Calculated properties

Compound  Space group  Case  Functional  Remark  Magnetization M [μ_B/atom]  expt.
FeMnNi2  #47  -2% biaxial strain in the (001) plane  AM05  -  0.00  -
TiTaO4  Pnc2  on the lattice of ScTaO4  DFT-PBE  -  0.17  -
NbS4V  #14  -  DFT-PBEsol  -  0.17  -
L12 Ni3Si  -  on the lattice of Ni3Ge  DFT (r2SCAN)  -  0.03  -
BaCuFeO5Y  #99  -0.5% biaxial strain in the (001) plane  DFT-PBE  -  0.50  -
HfNbTi2O8  Cmm2  -  PBE+U  -  0.09  -
B6Fe4O15  #146  -  DFT (r2SCAN)  -  0.40  -
F6HgMoRb2  #225  -  PW91  -  0.20  -
CaCu5-type LaCo5  P6/mmm  -  DFT-PBEsol  -  1.11  saturation moment per atom = 1.21 μB
CoHfIrSi2  #67  -  SCAN  -  0.09  -
C2Si2SnTi  #156  at 4 GPa  vdW-DF  -  0.03  -
TiTa2NbCo8  R3m  -  DFT-PBEsol  -  0.11  -
FePd  Pm-3m  -  DFT-PBE  not the ground state  1.70  Fe0.5Pd0.5 (alloy, Fm-3m): saturation moment per atom = 1.586 μB
Bi2Cs2O7V2  #44  -  PBE+U  -  0.31  -
As2Br2SbV  #187  -  DFT-PBE  -  0.14  -
FeNiO2  #12  +0.5% uniaxial strain along [010]  DFT-PBEsol  -  0.00  -
Co  #227  -  DFT (LDA)  -  1.64  Co (close-packed): saturation moment per atom = 1.7 μB
L12 Pd3Fe  Pm-3m  -  DFT-PBEsol  -  1.07  saturation moment per atom = 1.147 μB (experimental moment per unit cell)
R-phase BiFeO3  -  at 4 GPa  SCAN  -  0.00  BiFeO3 (perovskite): saturation moment per atom = 0.01 μB (in a saturating field, 5 K, weak ferromagnetism of canted antiferromagnet, epitaxial film, SQUID magnetometry)
RhCo7  Fmmm  -  DFT-PBEsol  -  1.55  -
B2Co3Pd  #42  spins ferromagnetic  DFT-PBEsol  doubtful  0.54  -
CoFe  #65  +1% uniaxial strain along [001], other dimensions held  DFT-PBE  -  2.14  unstrained CoFe (Pm-3m): saturation moment per atom = 2.42 μB (ordered alloy)
CoFePt2Ni4  Pmmm  -0.8% biaxial strain in the (001) plane  DFT-PBE  -  1.02  -
Ti3Mn  Pm-3m  -  AM05  -  0.48  -